DFT results

| compound | symmetry | system | method | remark | result | measured |
|---|---|---|---|---|---|---|
| cubic Sn7C | P-43m | ε_biax = -1.5% in the (001) plane | PET-OMat-S (machine-learned potential) | without LO-TO splitting | highest-frequency Γ mode without LO–TO splitting 410 cm⁻¹ | - |
| ZrS3 | P21/m | - | HSE06 | - | theoretical band-gap energy 1.99 eV | band gap = 2.0 eV (roughly, at an unstated temperature) |
| cubic sodium iodide | Fm-3m | -1.5% strain applied along the [111] axis | MACE-MPA-0 (machine-learned potential) | without LO-TO splitting | highest-frequency Γ mode without LO–TO splitting 101 cm⁻¹ | NaI (Fm-3m): highest zone-centre phonon = 115 cm⁻¹ (film, far-infrared transmission) |
| zinc blende gallium(III) arsenide | F-43m | +4.5% strain applied along the [110] axis | r²SCAN+rVV10 | - | theoretical minimum direct band gap 0.650 eV | unstrained GaAs (F-43m): band gap = 1.42 eV (300 K, bulk) |
| RuCo | Cm | -1.5% uniaxial strain along [001] | PBEsol | - | length of lattice vector a 11.05 Å; cell parameter along the b axis 2.579 Å; unit cell dimension c 5.043 Å; ρ_calc 11.39 g cm⁻³; average nearest-neighbor distance 2.478 Å; shortest Co–neighbor distance in the first coordination shell 2.459 Å | - |
| monoclinic B6N5P | Cm | ε_biax = +2% in the (010) plane | PBEsol | - | volume per atom 7.0 Å3/atom | - |
| orthorhombic MoCo2B4 | Immm | ε_biax = +3% in the (010) plane | PET-MAD-S 1.6 (machine-learned potential) | - | volume per atom 8.4 Å3/atom | unstrained MoCo2B4 (Immm): volume = 8.34 Å³/atom (diffraction) |
| trigonal ordered In0.5Ga0.5Sb | P3m1 | - | PBE | - | ρ_calc 5.343 g cm⁻³; average nearest-neighbor distance 2.745 Å; length of lattice vector a 4.531 Å; unit cell dimension c 7.482 Å; Sb-site bond length averaged over the 4 nearest neighbours 2.786 Å | - |
| tetragonal titanium digermanide | I4/mmm | - | PET-OMat-S (machine-learned potential) | - | total energy with respect to the Fddd structure 160.6 meV atom⁻¹ | - |
| rhombohedral ordered W0.5Mo0.5 | R-3m | - | PBE | - | volume per atom 16.4 Å3/atom | - |
| Pt3Ni5Si4 | P3m1 | - | r2SCAN | doubtful: it includes the strain energy of another functional's geometry | E_f -0.50 eV atom⁻¹ | - |
| monoclinic ordered AgTa0.5Nb0.5O3 | C2 | - | r2SCAN | - | Ag-site bond length averaged over the 7 nearest neighbours 2.885 Å | - |
| rhombohedral cadmium metastannate | R32 | - | PBE | doubtful | directional harmonic mean hole mass ⟨1/m_h*⟩⁻¹ 1.784 m_0 | - |
| trigonal MgZn2Se3 | P3m1 | - | LDA | - | E_f -0.83 eV atom⁻¹ | - |
| Rb4PCl | P-6m2 | - | PBEsol | doubtful: the gap is so narrow that the bands may be crossed or inverted | theoretical band-gap energy 0.10 eV | - |
| TaNbS4 | - | sheet | PBEsol | - | length of lattice vector a 3.297 Å; cell parameter along the b axis 5.725 Å; average nearest-neighbor distance 2.456 Å; distance between the outermost atomic planes 3.140 Å | - |
| Sr2FeGe2O7 | P-421m | - | PBE+U | - | theoretical gap between occupied and unoccupied bands at the sampled k-points (may overestimate the band gap, reported as 0 below 0.1 eV) 1.83 eV | - |
| rhombohedral ordered Ge1.5Sn1.5N4 | R3 | - | PW91 | - | theoretical minimum direct band gap 0.488 eV | - |
| monoclinic TiTaRu2 | P2/m | - | PET-OMat-S (machine-learned potential) | without LO-TO splitting | highest-frequency Γ mode without LO–TO splitting 262 cm⁻¹ | - |
| rock salt strontia | Fm-3m | - | PET-MAD-S 1.6+D3(BJ) (machine-learned potential) | - | modulus of rigidity (Hill average) 61.14 GPa; Young's modulus (Voigt–Reuss–Hill average) 150.5 GPa; elastic tensor component C11 187.2 GPa; elastic tensor component C12 46.15 GPa; elastic tensor component C44 55.58 GPa; polycrystalline Poisson's ratio ν (Hill average) 0.231 | shear modulus = 59.1 GPa (rock salt, single crystal, 298 K, Hill average from single-crystal constants, ultrasonic pulse), Young's modulus = 142.3 GPa (300 K, Hill average of single-crystal elastic constants), C11 = 172.6 GPa (single crystal, 200 K), C12 = 46 GPa (rocksalt), C44 = 55.6 GPa (rocksalt), Poisson's ratio = 0.235 (isotropic average of measured elastic constants) |
| cubic BaPbO3 | Pm-3m | - | PBE | - | bulk modulus B 99 GPa | - |
| monoclinic ordered Si0.75Ge0.25O2 | C2 | - | AM05 | - | effective mass of electrons 0.61 m_0 | - |
| MgScGaO4 | R3m | +0.5% uniaxial strain along [0001] | PBEsol | - | length of lattice vector a 3.295 Å; unit cell dimension c 25.17 Å; ρ_calc 4.274 g cm⁻³; average nearest-neighbor distance 1.972 Å; shortest O–neighbor distance in the first coordination shell 1.903 Å; longest O–neighbour distance in the first coordination sphere 2.155 Å | - |
| tetragonal AgH2N | I-4 | under 2 GPa | PBEsol | - | volume per atom 9.8 Å3/atom | - |
| CoAgAl2 | P4/mmm | spins alternating (110) planes | PBEsol | - | ρ_calc 6.754 g cm⁻³; average nearest-neighbor distance 2.538 Å | - |
| tetragonal Ti3BC2 | I4/mmm | under 16 GPa | PBE | - | length of lattice vector a 3.047 Å; unit cell dimension c 12.88 Å; ρ_calc 4.957 g cm⁻³; average nearest-neighbor distance 2.114 Å; Ti-site bond length averaged over the 6 nearest neighbours 2.152 Å | - |
| SiGe | P3m1 | +3% biaxial strain in the (0001) plane, other dimensions held | PBEsol | without LO-TO splitting | highest-frequency Γ mode without LO–TO splitting 448 cm⁻¹ | Si0.5Ge0.5 (diamond-type random alloy, Fd-3m): highest zone-centre phonon = 490 cm⁻¹ (film, 300 K, Raman scattering) |
| tetragonal CrNi3Tl2Se4 | P-4m2 | - | rev-vdW-DF2 | - | ρ_calc 7.721 g cm⁻³; average nearest-neighbor distance 2.567 Å; length of lattice vector a 3.849 Å; unit cell dimension c 13.83 Å; Ni-site bond length averaged over the 4 nearest neighbours 2.390 Å | - |
| monoclinic Al3AgSn | Cm | under 5 GPa | SevenNet-l3i5 (machine-learned potential) | doubtful | volume per atom 18.1 Å3/atom | - |
| B2 CuZr | - | ε_biax = +3% in the (111) plane | revPBE | - | net magnetization 0.24 μ_B/atom | - |
| tetragonal hafnium germanate | P-4m2 | - | MACE-MPA-0 (machine-learned potential) | doubtful: the cell is unstable against strain in DFT | elastic tensor component C11 271.6 GPa; elastic tensor component C12 268.9 GPa; elastic tensor component C13 64.08 GPa; elastic tensor component C33 162.6 GPa; elastic tensor component C44 -293.1 GPa | - |
| B1 cesium fluoride | - | - | PBE0 | - | theoretical minimum direct band gap 8.245 eV | - |